{"compound": "fluorite-type SrCl2", "space_group": "Fm-3m", "system": "+2% biaxial strain in the (001) plane", "method": "LDA", "volume [Å3/atom]": 27.2, "experiment": "unstrained SrCl2 (Fm-3m): volume = 28.23 Å³/atom (diffraction)"}
{"compound": "La2Te2S", "space_group": "P-3m1, #164", "method": "r²SCAN", "crystal density [g/cm3]": 5.030, "avg. NN distance r_NN [angstrom]": 3.108, "unit cell dimension a [angstrom]": 4.521, "c lattice constant [angstrom]": 10.54, "average nearest-neighbor distance at the 4-coordinate Te site [angstrom]": 3.401}
{"compound": "LaPb3", "space_group": "Pm-3m, #221", "method": "optB88-vdW", "N(E) within ~0.4 eV of E_F [states/eV per atom]": 0.612}
{"compound": "Sc2AlN3", "space_group": "P-3m1, #164", "system": "+3% biaxial (10-10) strain at constant perpendicular cell length", "method": "PBEsol", "avg. NN distance r_NN [angstrom]": 2.172, "shortest Sc–neighbor distance in the first coordination shell [angstrom]": 2.236, "longest Sc–neighbour distance in the first coordination sphere [angstrom]": 2.257}